{"formula": "In4CuNi (101)", "sg": "P4/mmm", "case": "14.3 Å film", "xc": "LDA", "remark": "doubtful: it includes the strain energy of another functional's geometry", "surface energy σ [J/m2]": 1.01}
{"formula": "InRuZr6", "sg": "R-3", "case": "neutral vacancy on the indium sublattice, 32-atom cell, from the pure elements", "xc": "PET-OMat-S (machine-learned potential)", "E_form [eV]": 3.10}
{"formula": "CuCo3 (110)", "sg": "P4/mmm", "case": "8.7 Å film", "xc": "PBEsol", "density of states N(E) averaged over approximately E_F ± 0.2 eV [states/eV per atom]": 1.131, "spin polarization P close to the Fermi level [%]": -73.91, "max. atomic spin moment m_s [μ_B]": 1.846}
{"formula": "iron", "sg": "Fm-3m", "xc": "MACE-MPA-0 (machine-learned potential)", "shear modulus (VRH average) [GPa]": 75.64, "VRH Young's modulus [GPa]": 162.5, "C11 [GPa]": 114.0, "C12 [GPa]": 38.43, "C44 [GPa]": 120.0, "ν_H": 0.074, "observed": "Fe (α, Im-3m): shear modulus = 80 GPa (298 K), Young's modulus = 200 GPa; Fe (α, bcc, Im-3m): Poisson's ratio = 0.28"}
{"formula": "NiNbSi (100)", "sg": "P4/nmm", "case": "3.5 Å film", "xc": "HSE06", "remark": "doubtful: it includes the strain energy of another functional's geometry", "surface energy σ [J/m2]": 2.70}
{"formula": "ZnSe", "sg": "P42/mnm", "case": "(101) surface, 10.4 Å film", "xc": "PBEsol", "computed direct gap E_g,dir [eV]": 1.911, "observed": "bulk ZnSe (F-43m): band gap = 2.8 eV (bulk)"}
{"formula": "Al2Cd5ZnPt8", "sg": "Amm2", "xc": "r²SCAN+SOC", "computed energy band gap [eV]": 0.00}
{"formula": "zinc telluride", "sg": "F-43m", "case": "nickel dopant on a zinc site, 1 in 27", "xc": "PBEsol", "computed largest E_g near the Fermi energy [eV]": 0.823, "computed electronic gap between occupied and empty levels [eV]": 0.000, "observed": "undoped ZnTe (F-43m): band gap = 2.26 eV"}